Simulation summary

intermetallic RhCo (P3m1, no. 156) by SevenNet-l3i5 (machine-learned potential) -> G_VRH 73.68 GPa, Hill-averaged Young's modulus 197.6 GPa, elastic stiffness coefficient c11 298.6 GPa, elastic stiffness coefficient c12 159.6 GPa, elastic stiffness coefficient c13 149.9 GPa, elastic stiffness coefficient c33 353.6 GPa
AlNbO4 (aluminium niobate) (Cmmm, no. 65) by MACE-MPA-0 (machine-learned potential) -> G_VRH 99.05 GPa, Hill-averaged Young's modulus 254.6 GPa, νH 0.285, longitudinal wave velocity of the polycrystalline aggregate 8.326 km/s, transverse wave speed cT in a polycrystalline solid 4.563 km/s, elastic Debye temperature θD 687.4 K
intermetallic MoCo2 (P6_3/mmc, no. 194) by EAM (force field) -> G_VRH 59.48 GPa, Hill-averaged Young's modulus 160.2 GPa, elastic stiffness coefficient c11 273.3 GPa, elastic stiffness coefficient c12 133.4 GPa, elastic stiffness coefficient c13 121.4 GPa, elastic stiffness coefficient c33 269.7 GPa
AgCuAl4 (I422) by MACE-MPA-0 (machine-learned potential) -> G_VRH 25.50 GPa, Hill-averaged Young's modulus 70.08 GPa, elastic stiffness coefficient c11 132.3 GPa, elastic stiffness coefficient c12 87.70 GPa, elastic stiffness coefficient c13 57.53 GPa, elastic stiffness coefficient c33 162.9 GPa
δ-niobium mononitride by SevenNet-l3i5 (machine-learned potential) -> G_VRH 49.76 GPa, Hill-averaged Young's modulus 141.5 GPa, elastic stiffness coefficient c11 523.4 GPa, elastic stiffness coefficient c12 190.6 GPa, elastic stiffness coefficient c44 15.19 GPa, νH 0.422 [experiment: shear modulus = 165 GPa (Voigt average of elastic constants measured by neutron scattering), Young's modulus = 360 GPa (cubic, 298 K), C11 = 608 GPa (295 K, neutron scattering), C12 = 134 GPa (295 K, neutron scattering), C44 = 117 GPa (295 K, neutron scattering), Poisson's ratio = 0.26 (sound velocity)]
ZrPtS4 (P3m1) by MACE-MPA-0+D3(BJ) (machine-learned potential) -> G_VRH 22.53 GPa, Hill-averaged Young's modulus 58.57 GPa, elastic stiffness coefficient c11 152.4 GPa, elastic stiffness coefficient c12 46.73 GPa, elastic stiffness coefficient c13 15.63 GPa, elastic stiffness coefficient c33 51.09 GPa
ordered PbTe0.75Se0.25 (R3m, no. 160) by PET-OMat-S (machine-learned potential) -> G_VRH 14.28 GPa, Hill-averaged Young's modulus 37.00 GPa, elastic stiffness coefficient c11 52.74 GPa, elastic stiffness coefficient c12 18.32 GPa, elastic stiffness coefficient c13 24.29 GPa, elastic stiffness coefficient c33 35.34 GPa
half-Heusler yttrium platinum antimonide by PBE -> G_VRH 47.46 GPa, Hill-averaged Young's modulus 122.6 GPa, elastic stiffness coefficient c11 159.5 GPa, elastic stiffness coefficient c12 67.42 GPa, elastic stiffness coefficient c44 48.44 GPa, νH 0.292
Zn3SSeTe (P3m1) by Stillinger-Weber (force field) -> G_VRH 36.45 GPa, Hill-averaged Young's modulus 96.50 GPa, elastic stiffness coefficient c11 162.9 GPa, elastic stiffness coefficient c12 77.35 GPa, elastic stiffness coefficient c13 56.66 GPa, elastic stiffness coefficient c33 126.0 GPa
Hg3SSeTe (P3m1, no. 156) by PBE+D3 -> G_VRH 10.22 GPa, Hill-averaged Young's modulus 28.56 GPa, elastic stiffness coefficient c11 65.23 GPa, elastic stiffness coefficient c12 38.20 GPa, elastic stiffness coefficient c13 34.42 GPa, elastic stiffness coefficient c33 73.65 GPa
zinc-blende GaAs (F-43m) by GFN1-xTB (tight binding) -> G_VRH 29.76 GPa, Hill-averaged Young's modulus 75.79 GPa, elastic stiffness coefficient c11 83.78 GPa, elastic stiffness coefficient c12 41.77 GPa, elastic stiffness coefficient c44 37.58 GPa [experiment: shear modulus = 48.8 GPa (zincblende, isotropic polycrystal average), Young's modulus = 116 GPa, C11 = 118.77 GPa (zincblende, single crystal, 298 K, adiabatic), C12 = 53.4 GPa (zincblende), C44 = 59.44 GPa (β-ZnS type, single crystal, 298 K)]
ordered InP0.5As0.5 (R3m, no. 160) by GFN1-xTB (tight binding) -> G_VRH 19.17 GPa, Hill-averaged Young's modulus 51.99 GPa, energy relative to the P3m1 phase -6.61 meV atom⁻¹, νH 0.356, empirically estimated Vickers hardness 2.895 GPa, longitudinal wave velocity of the polycrystalline aggregate 4.094 km/s
intermetallic Fe4Co3Mn (Im-3m, no. 229) by PET-OMat-S (machine-learned potential) -> G_VRH 89.13 GPa, Hill-averaged Young's modulus 232.1 GPa, elastic stiffness coefficient c11 272.4 GPa, elastic stiffness coefficient c12 156.8 GPa, elastic stiffness coefficient c44 119.2 GPa
intermetallic Ag2CuAl (Pmm2, no. 25) by PET-MAD-S 1.6 (machine-learned potential) -> G_VRH 36.75 GPa, Hill-averaged Young's modulus 99.02 GPa, νH 0.347, longitudinal wave velocity of the polycrystalline aggregate 4.319 km/s, transverse wave speed cT in a polycrystalline solid 2.089 km/s, elastic Debye temperature θD 282.8 K
rubidium indium scandium selenide Rb2InScSe4 (I-42m, no. 121) by PET-OMat-S (machine-learned potential) -> G_VRH 9.37 GPa, Hill-averaged Young's modulus 24.15 GPa, elastic stiffness coefficient c11 32.60 GPa, elastic stiffness coefficient c12 9.51 GPa, elastic stiffness coefficient c13 7.72 GPa, elastic stiffness coefficient c33 62.35 GPa
GaAl2NP2 (P3m1) by PET-MAD-S 1.6 (machine-learned potential) -> G_VRH 57.52 GPa, Hill-averaged Young's modulus 144.7 GPa, elastic stiffness coefficient c11 169.0 GPa, elastic stiffness coefficient c12 53.69 GPa, elastic stiffness coefficient c13 55.37 GPa, elastic stiffness coefficient c33 241.5 GPa
vanadium titanium silicide VTiSi2 (Pmmm, no. 47) by PET-OMat-S (machine-learned potential) -> G_VRH 61.14 GPa, Hill-averaged Young's modulus 161.0 GPa, νH 0.317, longitudinal wave velocity of the polycrystalline aggregate 6.997 km/s, transverse wave speed cT in a polycrystalline solid 3.622 km/s, elastic Debye temperature θD 503.2 K
hexagonal indium(III) nitride by PBE+D3(BJ) -> G_VRH 52.16 GPa, Hill-averaged Young's modulus 137.8 GPa, elastic stiffness coefficient c11 204.8 GPa, elastic stiffness coefficient c12 100.4 GPa, elastic stiffness coefficient c13 82.14 GPa, elastic stiffness coefficient c33 212.8 GPa [experiment: C12 = 104 GPa (wurtzite, 300 K); InN (P63mc): C11 = 225 GPa (film, grazing-incidence inelastic x-ray scattering), C13 = 108 GPa (film, grazing-incidence inelastic x-ray scattering), C33 = 265 GPa (film, grazing-incidence inelastic x-ray scattering)]
ordered Ge0.9Si0.1 (R3m, no. 160) by SevenNet-0 (machine-learned potential) -> G_VRH 15.90 GPa, Hill-averaged Young's modulus 43.07 GPa, elastic stiffness coefficient c11 71.36 GPa, elastic stiffness coefficient c12 38.97 GPa, elastic stiffness coefficient c13 38.52 GPa, elastic stiffness coefficient c33 69.07 GPa
barium platinum selenide BaPt2Se3 (P4_12_12, no. 92) by SevenNet-l3i5 (machine-learned potential) -> G_VRH 5.71 GPa, Hill-averaged Young's modulus 16.44 GPa, elastic stiffness coefficient c11 53.71 GPa, elastic stiffness coefficient c12 50.51 GPa, elastic stiffness coefficient c13 37.42 GPa, elastic stiffness coefficient c33 56.58 GPa
indium scandium nitride InSc2N3 (I4/mmm, no. 139) by PBE -> G_VRH 122.3 GPa, Hill-averaged Young's modulus 300.2 GPa, elastic stiffness coefficient c11 372.9 GPa, elastic stiffness coefficient c12 69.44 GPa, elastic stiffness coefficient c13 116.7 GPa
iron cobalt palladium boride FeCo2PdB4 (Pm, no. 6) by PET-OMat-S (machine-learned potential) -> G_VRH 105.8 GPa, Hill-averaged Young's modulus 280.2 GPa
2H-gallium(III) phosphide by PBE -> G_VRH 50.75 GPa, Hill-averaged Young's modulus 124.7 GPa, elastic stiffness coefficient c11 150.7 GPa, elastic stiffness coefficient c12 46.65 GPa, elastic stiffness coefficient c13 29.74 GPa [experiment: GaP (F-43m): Young's modulus = 142 GPa; GaP (zincblende, F-43m): shear modulus = 58 GPa (isotropic polycrystal average)]
HfSi3C4 (P-4m2, no. 115) by MACE-MPA-0 (machine-learned potential) (remark: doubtful: the cell is unstable against strain in DFT) -> G_VRH 39.05 GPa, Hill-averaged Young's modulus 109.1 GPa, elastic stiffness coefficient c11 350.9 GPa, elastic stiffness coefficient c12 41.58 GPa, elastic stiffness coefficient c13 138.6 GPa, elastic stiffness coefficient c33 249.2 GPa
MgCu2SiS4 (Pmn21) by PET-OMat-S (machine-learned potential) -> G_VRH 29.72 GPa, Hill-averaged Young's modulus 78.69 GPa, νH 0.324, longitudinal wave velocity of the polycrystalline aggregate 5.819 km/s, transverse wave speed cT in a polycrystalline solid 2.971 km/s, elastic Debye temperature θD 371.6 K
Hg3Cd3S5Se (P3m1, no. 156) by PBEsol -> G_VRH 15.87 GPa, Hill-averaged Young's modulus 43.68 GPa, elastic stiffness coefficient c11 81.61 GPa, elastic stiffness coefficient c12 51.47 GPa, elastic stiffness coefficient c13 42.80 GPa, elastic stiffness coefficient c33 91.68 GPa
La2CF (R-3m, no. 166) by SevenNet-l3i5 (machine-learned potential) -> G_VRH 23.53 GPa, Hill-averaged Young's modulus 63.77 GPa, elastic stiffness coefficient c11 116.9 GPa, elastic stiffness coefficient c12 48.85 GPa, elastic stiffness coefficient c13 54.28 GPa, elastic stiffness coefficient c33 113.2 GPa
ordered Sn0.0625Ge0.0625Si0.875 (P-42m, no. 111) by GFN1-xTB (tight binding) -> G_VRH 42.08 GPa, Hill-averaged Young's modulus 107.9 GPa, elastic stiffness coefficient c11 124.1 GPa, elastic stiffness coefficient c12 61.44 GPa, elastic stiffness coefficient c13 62.22 GPa, elastic stiffness coefficient c33 124.2 GPa
tantalum niobium tungsten boride TaNb2WB4 (R3m, no. 160) by PET-OMAD-S (machine-learned potential) -> G_VRH 152.3 GPa, Hill-averaged Young's modulus 377.1 GPa, elastic stiffness coefficient c11 432.7 GPa, elastic stiffness coefficient c12 125.4 GPa, elastic stiffness coefficient c13 160.0 GPa, elastic stiffness coefficient c33 399.3 GPa
ordered MgS0.5Se0.25Te0.25 (P3m1, no. 156) by PET-OMat-S (machine-learned potential) -> G_VRH 14.92 GPa, Hill-averaged Young's modulus 40.28 GPa, elastic stiffness coefficient c11 66.42 GPa, elastic stiffness coefficient c12 35.84 GPa, elastic stiffness coefficient c13 33.29 GPa, elastic stiffness coefficient c33 65.37 GPa
cobalt nickel telluride CoNiTe2 (R-3m, no. 166) by PET-OMat-S (machine-learned potential) -> G_VRH 18.67 GPa, Hill-averaged Young's modulus 52.22 GPa, elastic stiffness coefficient c11 112.7 GPa, elastic stiffness coefficient c12 60.48 GPa, elastic stiffness coefficient c13 83.87 GPa, elastic stiffness coefficient c33 92.83 GPa
yttrium gallium aluminum oxide YGa2AlO6 (Cm, no. 8) by SevenNet-0 (machine-learned potential) -> G_VRH 42.25 GPa, Hill-averaged Young's modulus 115.0 GPa